When Bi$_2$Sc$_2$Sb$_2$Te$_9$ (Cm, No. 8) is calculated with rev-vdW-DF2, the V/N is 32.8 Å3/atom.
Experiment gives SnSe (Fm-3m) a volume of 27.27 Å³/atom (diffraction). When beta-SnSe is calculated with LDA, the V/N is 25.1 Å3/atom.
When ZnSiPAs (Cc, No. 9) is calculated with PBEsol, the V/N is 20.0 Å3/atom.
When CaGe$_2$P$_2$ (R-3m, No. 166) (+0.8% biaxial strain in the (0001) plane) is calculated with PBEsol, the V/N is 20.3 Å3/atom.